Br$_{2}$Cl$_{3}$F$_{3}$ in No. 8
functional: PET-MAD-S 1.6+D3(BJ) (machine-learned potential)
bulk modulus B$_{0}$: 15 GPa

lutetium hexaboride in No. 221
functional: BLYP
bulk modulus B$_{0}$: 167 GPa

CuK$_{4}$As$_{2}$ in No. 166
functional: PET-OMat-S (machine-learned potential)
bulk modulus B$_{0}$: 15 GPa

MnRhB2P2 in Pm
functional: PET-OMat-S (machine-learned potential)
bulk modulus B$_{0}$: 190 GPa

Cd$_{2}$Ca in No. 194
functional: GGA-PBEsol
bulk modulus B$_{0}$: 48 GPa

Nb5Co11 in P4mm
functional: MACE-MPA-0 (machine-learned potential)
bulk modulus B$_{0}$: 209 GPa

GaIn$_{3}$Se$_{4}$ in No. 156
functional: MACE-MPA-0+D3(BJ) (machine-learned potential)
bulk modulus B$_{0}$: 28 GPa

Pd$_{5}$PtCo$_{2}$ in No. 123
functional: PET-OMat-S (machine-learned potential)
bulk modulus B$_{0}$: 157 GPa

Ga$_{2}$Sc$_{3}$N$_{5}$ in No. 12
functional: MACE-MPA-0 (machine-learned potential)
bulk modulus B$_{0}$: 197 GPa

GeSi$_{4}$C$_{5}$ in No. 160
functional: PET-OMat-S (machine-learned potential)
bulk modulus B$_{0}$: 200 GPa

ZnMgAsI in No. 156
functional: SevenNet-0 (machine-learned potential)
bulk modulus B$_{0}$: 29 GPa

GaInCu$_{2}$O$_{4}$ in No. 164
functional: RPBE
bulk modulus B$_{0}$: 111 GPa

Hg$_{3}$STe$_{2}$ in No. 156
functional: PET-OMAD-S (machine-learned potential)
bulk modulus B$_{0}$: 44 GPa

ordered InGa0.5Al0.5Se3 in P-6m2
functional: MACE-MPA-0 (machine-learned potential)
bulk modulus B$_{0}$: 58 GPa

Fe3Ni5 in Pm
functional: EAM (force field)
bulk modulus B$_{0}$: 150 GPa

TiWV$_{2}$ in No. 225, fixed V$_{2}$WMo cell
functional: PET-OMat-S (machine-learned potential)
bulk modulus B$_{0}$: 186 GPa

Nb$_{3}$Ta$_{2}$C$_{5}$ in No. 38
functional: PET-OMAD-S (machine-learned potential)
bulk modulus B$_{0}$: 262 GPa

rock-salt niobium nitride
functional: revPBE
bulk modulus B$_{0}$: 299 GPa
lab value: bulk modulus = 319 GPa (on a polycrystal)

silver in No. 229
functional: SCAN
bulk modulus B$_{0}$: 119 GPa
lab value: Ag (fcc, Fm-3m): bulk modulus = 100 GPa (commercial purity)

Sc$_{4}$InN$_{5}$ in No. 166
functional: PET-OMAD-S (machine-learned potential)
bulk modulus B$_{0}$: 197 GPa

NbHfN$_{2}$ in No. 123
functional: PET-MAD-S 1.6 (machine-learned potential)
bulk modulus B$_{0}$: 241 GPa

half-Heusler titanium nickel tin
functional: GGA-PBEsol
bulk modulus B$_{0}$: 140 GPa
lab value: bulk modulus = 124.9 GPa

ZrTi6N7 in C2/m
functional: GFN1-xTB (tight binding)
bulk modulus B$_{0}$: 230 GPa

CrNb$_{4}$CN$_{4}$ in No. 160
functional: PET-OMat-S (machine-learned potential)
bulk modulus B$_{0}$: 240 GPa